Calculated properties

Calculations on hafnium(III) nitride (HfN) in P63/mmc with PBE yield an average volume per atom of 11.7 A^3/atom. Measurements on HfN (Fm-3m) find a volume of 11.53 Å³/atom (diffraction). Calculations on Ge2 N8 Si3 Sn1 in Pm (under uniaxial strain of +1% in the [001] direction) with PBE+D3(BJ) yield a calculated bandgap of 2.57 eV. Calculations on cubic strontium titanium trioxide in Pm-3m with PBE+U yield a calculated minimum direct energy gap of 2.531 eV. In experiments on it, the smallest direct gap is 3.75 eV (cubic perovskite). With PBE, we obtain for face-centered cubic metallic silver an average volume per atom of 17.8 A^3/atom. In experiments on it, the volume is 17.06 Å³/atom (diffraction). Calculations on greenockite (cadmium monosulfide) (at 1 GPa) with PBEsol yield a lowest optical-branch frequency at the BZ center (negative for an imaginary mode) of 41.58 cm⁻¹. With rev-vdW-DF2, we obtain for Se2 Ta1 Te2 Ti1 in P3m1 a crystallographic density D_x of 7.178 g/cm3, a mean NN distance of 2.656 Å, a lattice constant a of 3.576 Å, a lattice constant c of 13.41 Å and an avg. NN distance at the Ta site (6 neighbors) of 2.711 Å. With PBEsol, we obtain for ordered Zr0.75Hf0.25 in Pm-3m (remark: without LO-TO splitting) a highest Γ-point phonon frequency of 180 cm⁻¹. With PBE, we obtain for a 2D sheet of cadmium dichloride (CdCl2) (remark: without LO-TO splitting) a highest Γ-point phonon frequency of 224 cm⁻¹. With PBEsol, we obtain for W3VS5Se3 in P3m1 (+3% biaxial strain in the (0001) plane, other dimensions held) a magnetization M of 0.06 Bohr magnetons per atom. Calculations on Ag1 Ti2 in I4/mmm (lattice fixed to that of Zr2Ag) with r2SCAN yield a lowest optical-branch frequency at the BZ center (negative for an imaginary mode) of 70.80 cm⁻¹. With PBE0, we obtain for As1 Ga1 In1 P1 in Pmm2 a calculated bandgap of 1.54 eV. With r2SCAN, we obtain for C4 Ge2 Nb3 Sn3 in P3m1 (remark: doubtful: it includes the strain energy of another functional's geometry) a formation energy per atom of 0.48 eV/atom. Calculations on In4PAs3 in Amm2 with GFN1-xTB (tight binding) yield an average volume per atom of 27.7 A^3/atom. With MACE-MPA-0+D3(BJ) (machine-learned potential), we obtain for KGaSnO4 in P63 a lowest optical-branch frequency at the BZ center (negative for an imaginary mode) of -103.6 cm⁻¹. With PBE, we obtain for Ge1 O3 Sn1 in Pm-3m a formation energy per atom of -0.98 eV/atom. With PBE, we obtain for spinel trisilicon tetranitride a formation energy per atom of -0.96 eV/atom. In experiments on Si3N4 (Fd-3m), the formation enthalpy is -776 kJ/mol, or -1.149 eV/atom (powder, oxide melt drop solution calorimetry).